DFT results

OsAl2 in I4/mmm, +0.8% biaxial strain in the (001) plane; PBE; energy relative to the unstrained cell 2.045 meV/atom; mean in-plane stress, positive in tension 2.906 GPa
TaNbV$_3$Mn intermetallic in R3m, No. 160, -2% biaxial strain in the (0001) plane; PBE; strain normal to the (0001) plane 2.051 %
GaCaSrSbO$_6$ in I$\bar{4}$, No. 82; PBEsol; mean electron effective mass 0.33 m_e
WZ indium phosphide; GFN1-xTB (tight binding); elastic constant C44 20.26 GPa; Poisson's ratio (Hill average) 0.335; Vickers hardness (empirical estimate) 3.786 GPa; longitudinal speed of sound in a polycrystal 4.725 km/s; transverse speed of sound in a polycrystal 2.352 km/s; elastic Debye temperature 262.9 K; vs observed: InP (F-43m): Poisson's ratio 0.36, transverse speed of sound 3.08 km/s, Debye temperature 321 K; InP (sphalerite, F-43m): Knoop hardness 535 kgf/mm² (H15 load); InP (zincblende, F-43m): longitudinal speed of sound 5.13 km/s (300 K)
nickel iron silicide (Ni$_3$FeSi$_4$) in R3, No. 146; MACE-MPA-0 (machine-learned potential); bulk modulus 206 GPa
CrSi2-type tantalum digermanide, -4.5% biaxial strain in the (10-10) plane; PBEsol; density of states within about 0.2 eV of the Fermi level 0.330 states/eV per atom
magnesium zinc oxide (MgZnO$_2$) in R$\bar{3}$m, No. 166, +1% uniaxial strain along [1-100]; rigid-ion Morse (force field); volume 9.3 Å³/atom
B2 nickel monoaluminide; LDA; bulk modulus 190 GPa; vs observed: bulk modulus 158 GPa
Ta3NbC4 in C2/m, +1% biaxial strain in the (001) plane; PET-OMAD-S (machine-learned potential); energy relative to the unstrained cell 3.578 meV/atom; mean in-plane stress, positive in tension 5.210 GPa
lithium tantalum niobium oxide (Li$_2$TaNbO$_6$) in C2, No. 5, -1% uniaxial strain along [001]; PBEsol; mean electron effective mass 1.54 m_e
Ti (titanium) in P6/mmm, No. 191; PET-OMAD-S (machine-learned potential) (remark: without LO-TO splitting); highest zone-center phonon frequency 204 cm-1
Ag$_2$PtSn intermetallic in F$\bar{4}$3m, No. 216; PBEsol; density 12.74 g/cm³; mean distance to the nearest neighbour 2.820 Å; lattice constant a 6.511 Å; mean distance from the Pt site to its 8 nearest neighbours 2.820 Å
HfW2Ta3N6 in Pmm2; r2SCAN; density of states within about 0.4 eV of the Fermi level 0.366 states/eV per atom
tin lead silicide (Sn$_2$Pb$_3$Si$_3$) in P3m1, No. 156; RPBE; volume 33.8 Å³/atom
W$_7$Mo intermetallic in C2/m, No. 12, -0.8% uniaxial strain along [010]; SevenNet-l3i5 (machine-learned potential); volume 16.1 Å³/atom
Ti$_2$N$_2$O in Cmc2$_1$, No. 36, -3% biaxial strain in the (100) plane, other dimensions held; r2SCAN; mean electron effective mass 1.29 m_e
indium aluminum gallium oxide (InAl$_2$GaO$_6$) in R3, No. 146; PET-OMAD-S+D3(BJ) (machine-learned potential); volume 9.6 Å³/atom
Zn$_3$P$_2$ (zinc phosphide) in Pn$\bar{3}$m, No. 224; SevenNet-l3i5 (machine-learned potential); formation energy -0.02 eV/atom; vs observed: Zn3P2 (tetragonal, P42/nmc): formation enthalpy -39.5 kcal/mol (298 K, from red phosphorus)
VTi$_3$C$_2$N$_2$ in Cm, No. 8, -2.4% biaxial strain in the (001) plane; GFN1-xTB (tight binding); energy relative to the unstrained cell 14.37 meV/atom; mean in-plane stress, positive in tension -11.49 GPa
gallium aluminum selenide (Ga$_5$Al$_3$Se$_8$) in P3m1, No. 156, +3% biaxial strain in the (0001) plane, other dimensions held; r2SCAN; calculated smallest direct gap 1.100 eV
Mo$_3$Ag intermetallic in P2/m, No. 10; LDA; density of states within about 0.2 eV of the Fermi level 0.727 states/eV per atom
rutile molybdenum dioxide in P4$_2$/mnm, No. 136; PBE; density of states within about 0.2 eV of the Fermi level 0.366 states/eV per atom; spin polarisation near the Fermi level 48.68 %; largest spin moment on one atom 1.786 μB
rubidium niobium chloride (RbNbCl$_6$), ultrathin sheet; HSE06@PBE; calculated smallest direct gap 3.804 eV
delta′-dititanium nitride in I4$_1$/amd, No. 141, -1.5% biaxial strain in the (001) plane; LDA; density of states within about 0.2 eV of the Fermi level 0.371 states/eV per atom; energy relative to the unstrained cell 9.195 meV/atom; mean in-plane stress, positive in tension -8.555 GPa